Computed values

Mg2CdZnO4 (space group P3m1, No. 156), -1.2% (0001) biaxial strain
functional: evGW@r2SCAN
calculated minimum direct band gap: 2.888 eV

Al3N2As (space group Cmc21, No. 36), +1.5% (001) biaxial strain
functional: GLLB-SC
electron band mass: 0.38 m_e

Zr2TiPt4Si4 (space group Immm, No. 71), uniaxial strain ∥ [010]: -1.2%
functional: MACE-MPA-0 (machine-learned potential)
average volume per atom: 16.2 Å3/atom

La6GdSe8 (space group Fm-3m, No. 225)
functional: PBEsol+U+SOC
net magnetic moment μ: 0.49 μ_B/atom

Y2Ni2Zn (space group Immm), +2.25% shear strain between [100] and [010]
functional: LDA
calculated energy band gap: 0.00 eV

V4Re5 (space group I4/mmm)
functional: PET-OMat-S (machine-learned potential)
average volume per atom: 14.2 Å3/atom

BaSiBr6 (space group Fm-3m, No. 225)
functional: HSE06
remark: doubtful
hole effective mass (harmonic mean over directions): 2.000 m_e

Si2CN4 (space group Aea2, No. 41), uniaxial strain ∥ [010]: -0.5%
functional: HSE06
calculated minimum direct band gap: 5.874 eV
hole effective mass (harmonic mean over directions): 1.822 m_e
energy relative to the unstrained structure: 0.388 meV atom⁻¹
uniaxial stress (tension positive): -1.844 GPa

AgInSe2 (space group P3m1, No. 156)
functional: LDA
average volume per atom: 26.9 Å3/atom
experimental value: AgInSe2 (I-42d): volume 27.27 Å³/atom (diffraction)

C4H8N10S8 (space group P-1)
functional: rVV10
average volume per atom: 13.6 Å3/atom

La3Au3AsP2H3 (space group R3, No. 146)
functional: PET-MAD-S 1.6 (machine-learned potential)
average volume per atom: 18.1 Å3/atom

C6H8N2O2Se (space group P21/c, No. 14), with the lattice vectors of C6H8N2O2S
functional: HISS
remark: doubtful
hole effective mass (harmonic mean over directions): 4.328 m_e

delafossite ScCuO2 (space group R-3m), +3% biaxial strain in the (0001) plane
functional: TPSS
remark: doubtful
hole effective mass (harmonic mean over directions): 1.026 m_e

Ba2CoNi3P8 (space group P-4m2)
functional: PBEsol
average volume per atom: 17.1 Å3/atom

SnTiSe4 (space group C2)
functional: rev-vdW-DF2
average DOS within approximately ±0.4 eV of the Fermi level: 0.329 states/eV per atom

ZrCoSi (space group Pnma)
functional: r²SCAN
distance from Si to its farthest first-shell neighbor: 2.768 Å